Calculated properties

| Formula | Symmetry | Case | Method | Result | experiment |
|---|---|---|---|---|---|
| trigonal intermetallic Ag2Cu7 | P-31m, trigonal | at the lattice parameters of Ni2Cu7 | r²SCAN+rVV10 | density of states N(E) averaged over approximately EF ± 0.2 eV 0.244 states/eV per atom | - |
| cubic copper selenide Cu2Se | Pn-3m, cubic | - | CHGNet 0.3.0 (machine-learned potential) | V/N 25 Å3/atom | Cu2Se (F-43m): volume 16.60 Å³/atom (diffraction) |
| Lu3Ru2Zn4 | C2/m | - | DFT (LDA) | density of states N(E) averaged over approximately EF ± 0.2 eV 0.491 states/eV per atom | - |
| Hf2Al2NbN5 | R-3m | - | PET-OMat-S (machine-learned potential) | shear modulus (VRH average) 122.7 GPa; isotropic Young's modulus in the Voigt–Reuss–Hill (VRH) scheme 314.7 GPa; stiffness matrix element C11 367.8 GPa; stiffness matrix element C12 161.3 GPa; stiffness matrix element C13 170.5 GPa; stiffness matrix element C33 442.1 GPa | - |